formula, space group, method, net magnetic moment [μB per atom], measured
KGeH3, Pnma, r2SCAN meta-GGA, 0.00, -
cubic Ti3Sb, -, DFT (PBEsol), 0.00, -
thallous tungstate (Tl2WO4), "C2/m, No. 12", DFT (PBE), 0.00, -
magnesium hexafluorostannate (MgSnF6), "R-3, No. 148", r2SCAN meta-GGA, 0.00, -
CaZrSiO5, "C2/c, No. 15", r2SCAN meta-GGA, 0.00, -
Cs2AgMnCl6, I4/mmm, DFT (PBE), 0.40, -
Li2GeCl6, R-3, r2SCAN meta-GGA, 0.00, -
Sr2Ag(PO4)2, C2/m, r2SCAN meta-GGA, 0.00, -
Ba2LuBiO6, "I4/m, No. 87", DFT (PBE), 0.00, -
manganese thiochromite (MnCr2S4), "P63mc, No. 186", r2SCAN meta-GGA, 0.86, "MnCr2S4 (Fd-3m): net moment 0.176 μB/atom (roughly, in a non-collinear structure of the Yafet–Kittel type, at 1.8 K, by SQUID magnetometry, on a single crystal)"
Rb2AgVTe4, "Fddd, No. 70", DFT (PBE), 0.00, -
LaHgF5, "P-6m2, No. 187", r2SCAN meta-GGA, 0.00, -